rutile tin dioxide (P42/mnm, tetragonal), (001)-plane biaxial strain: +2%, cell clamped out of plane
functional: PBE+D3(BJ)
remark: without LO-TO splitting
highest zone-center phonon: 662 cm-1
measured: unstrained SnO2 (rutile, P42/mnm): highest zone-centre phonon = 779.2 cm⁻¹ (powder, Raman)

ZrSnSe4 (P-3m1), on the lattice of ZrSnS4
functional: rVV10
remark: without LO-TO splitting
highest zone-center phonon: 261 cm-1

HfZr3Se8 (P-3m1, trigonal), (0001)-plane biaxial strain: +1.6%
functional: PET-OMat-S+D3(BJ) (machine-learned potential)
remark: without LO-TO splitting
highest zone-center phonon: 246 cm-1

Al2PSb (R3m, rhombohedral), (0001)-plane biaxial strain: -0.8%
functional: DFT-PBEsol
remark: without LO-TO splitting
highest zone-center phonon: 416 cm-1

LuNi2Si2 (I4/mmm), -2% biaxial strain in the (001) plane
functional: PET-MAD-S 1.6 (machine-learned potential)
remark: without LO-TO splitting
highest zone-center phonon: 400 cm-1

SnSSe (P63mc), +1.5% biaxial strain in the (0001) plane
functional: PET-OMat-S+D3(BJ) (machine-learned potential)
remark: without LO-TO splitting
highest zone-center phonon: 312 cm-1

bismuth arsenide (R3m, rhombohedral)
functional: MACE-MPA-0 (machine-learned potential)
remark: doubtful: it relaxed to a cell whose proportions differ from the given one's by over 8%; without LO-TO splitting
highest zone-center phonon: 158 cm-1

CsY2CAs (P4mm, tetragonal)
functional: DFT-PBEsol
remark: without LO-TO splitting
highest zone-center phonon: 347 cm-1